Computed values

crystal  symmetry  system  measured  theory  remark  result
Ru2Ge3  I4/mmm  -  -  r²SCAN  -  minimum optical phonon frequency ω_min at the Γ point (imaginary modes negative) 82.53 cm-1
ZnMgO2  P-4m2, tetragonal  -  -  GGA-PBEsol  -  volume 11.8 Å³/atom
Nb2TiCN2  I4/mmm, tetragonal  -  -  RPBE  doubtful: it includes the strain energy of another functional's geometry  enthalpy of formation -0.95 eV per atom
antiperovskite Ca3NSb  -  +1.2% uniaxial strain parallel to [001]  -  PBE+D3  -  strain energy 1.283 meV per atom; uniaxial stress (tension positive) 1.494 GPa
wakefieldite (yttrium vanadate)  -  -  Young's modulus = 133 GPa, C11 = 244.5 GPa (zircon, 300 K, ultrasonic), C12 = 48.9 GPa, C13 = 81.2 GPa  GGA-PBEsol  -  isotropic shear modulus μ (Hill approximation) 50.70 GPa; VRH-averaged elastic modulus E 135.5 GPa; elastic constant C11 248.1 GPa; elastic constant C12 50.62 GPa; elastic constant C13 87.24 GPa
Zn2BeS2Se  P3m1, trigonal  -  -  PET-OMat-S (machine-learned potential)  -  isotropic shear modulus μ (Hill approximation) 34.75 GPa; VRH-averaged elastic modulus E 89.23 GPa; elastic constant C11 116.5 GPa; elastic constant C12 44.44 GPa; elastic constant C13 37.76 GPa; elastic constant C33 147.7 GPa
bcc molybdenum  -  shear strain of +0.75% between the [110] and [001] directions  Mo (Im-3m): product of resistivity and mean free path = 6.2 10⁻¹⁶ Ω m² (film, 295 K, by Fuchs' model, Fuchs-Sondheimer fit of resistivity against thickness); unstrained Mo (Im-3m): plasma energy = 5.78 eV (from infrared Drude fit, optical)  GGA-PBEsol  -  D(E) averaged from about 0.2 eV below to about 0.2 eV above EF 0.621 states/eV per atom; mean Fermi velocity ⟨vF⟩ 8.055 10⁵ m/s; directionally averaged bare plasma frequency 8.855 eV; product of resistivity and electron mean free path, averaged over directions 5.842 10⁻¹⁶ Ω m²; strain energy 0.312 meV per atom; shear stress 0.869 GPa
Al2TaRu  I4/mmm, tetragonal  -  -  PET-OMAD-S (machine-learned potential)  -  isotropic shear modulus μ (Hill approximation) 56.95 GPa; VRH-averaged elastic modulus E 154.0 GPa; elastic constant C11 232.4 GPa; elastic constant C12 204.0 GPa; elastic constant C13 105.1 GPa; elastic constant C33 276.3 GPa
Cr  Im-3m  -  shear modulus = 115.3 GPa (bcc), Young's modulus = 279 GPa (bcc), C11 = 350 GPa (single crystal, 293 K), C12 = 67.8 GPa (single crystal, 300 K), C44 = 100.8 GPa (bcc, single crystal, 298 K), Poisson's ratio = 0.21 (isotropic)  PET-OMAD-S (machine-learned potential)  -  isotropic shear modulus μ (Hill approximation) 92.89 GPa; VRH-averaged elastic modulus E 247.6 GPa; elastic constant C11 429.6 GPa; elastic constant C12 155.4 GPa; elastic constant C44 71.24 GPa; ν (Hill average) 0.333
AlB2-type TiB2  P6/mmm  -1.2% uniaxial strain along [1-100]  unstrained TiB2 (P6/mmm): volume = 8.55 Å³/atom (diffraction)  PET-MAD-S 1.6 (machine-learned potential)  -  volume 8.5 Å³/atom
SrGe4  I4/mmm, tetragonal  -  -  GGA-PBEsol  -  intraband plasma frequency ωp (E ∥ ab) 7.614 eV; ħω_p,c 2.975 eV; product of resistivity and electron mean free path, averaged over directions 11.40 10⁻¹⁶ Ω m²; basal-plane resistivity scaling figure of merit (ρ0λ) 8.666 10⁻¹⁶ Ω m²; ρλ along the c-axis 30.90 10⁻¹⁶ Ω m²
WTaC2  P-6m2, hexagonal  -  -  GGA-PBEsol  -  D(E) averaged from about 0.2 eV below to about 0.2 eV above EF 0.411 states/eV per atom
ruthenium monoaluminide  Pm-3m, cubic  keeping the RuSi lattice  -  GGA-PBEsol  -  electron-phonon coupling constant λ 0.337; conduction-electron mean free path at 300 K 10.62 nm
Cd2STe  P-4m2, tetragonal  ε_biax = +1.5% in the (001) plane, all other strains zero  -  GGA-PBEsol  -  strain energy 4.065 meV per atom; mean in-plane stress (negative in compression) 1.510 GPa
Au2Ba  P6/mmm, hexagonal  +0.5% (10-10) biaxial strain  unstrained Au2Ba (P6/mmm): volume = 27.44 Å³/atom (diffraction)  MACE-MPA-0 (machine-learned potential)  -  volume 29.7 Å³/atom
zinc-blende CdSe  F-43m  +0.8% biaxial strain in the (001) plane  unstrained CdSe (zincblende, F-43m): density = 5.67 g/cm³  GGA-PBEsol  -  mass density 5.604 g/cm³; average nearest-neighbor distance 2.641 Å; d_min(Se–first shell) 2.641 Å; d_max from Se to its first coordination shell 2.641 Å; out-of-plane strain normal to (001) -1.175 %